DFT results

DFT-HSE06 run on WC-type NbN (space group P-6m2), at 7.5 GPa finished: computed bandgap energy = 0.00 eV; vs experiment: NbN (Fm-3m) at ambient pressure: band gap 0 eV (a metal, no gap)
DFT-r2SCAN run on Ca2Ru (space group Fm-3m) finished: ρ = 3.749 g/cc, average nearest-neighbor distance = 2.965 Å, unit-cell parameter a = 6.847 Å, average of the 8 shortest interatomic distances from the Ru site = 2.965 Å
DFT-r2SCAN run on TiTaAuC (space group R3m) finished: electron-phonon resistivity at 300 K = 36.6 μΩ·cm
DFT-HSE06 run on Mg2YN (space group R-3m) finished: bulk modulus = 56 GPa
BEEF-vdW run on Pt8Ag (space group I4/mmm) finished: computed bandgap energy = 0.00 eV
DFT-r2SCAN run on In2PSb (space group I-42d) finished: unit-cell parameter a = 6.236 Å, cell length c = 12.38 Å, ρ = 5.275 g/cc, average nearest-neighbor distance = 2.639 Å
DFT-r2SCAN run on Rb2FeIr3As4 (space group C222) finished: average distance from Fe to its 4 nearest neighbors = 2.330 Å
DFT (LDA) run on TiNb2Si2 (space group P4/mbm) finished: D(E) averaged from about 0.2 eV below to about 0.2 eV above EF = 0.279 states/eV per atom
DFT (LDA) run on TiAg (space group P-6m2), periodic 3/3 multilayer finished: D(E) averaged from about 0.4 eV below to about 0.4 eV above EF = 0.844 states/eV per atom
DFT-PBEsol run on RbGaTe2 (space group I4/mcm) (remark: without LO-TO splitting) finished: maximum zone-center phonon frequency (no LO-TO splitting) = 222 cm^-1
DFT-PBEsol run on ZrHgS2 (space group R-3m) finished: ΔEf = -1.15 eV per atom
MACE-MPA-0 (machine-learned potential) run on ordered In0.75Al0.25Sb0.25P0.75 (space group Pmm2), lattice fixed to that of In3AlAsP3 finished: lowest optical phonon frequency at Γ (imaginary shown as negative) = 58.47 cm^-1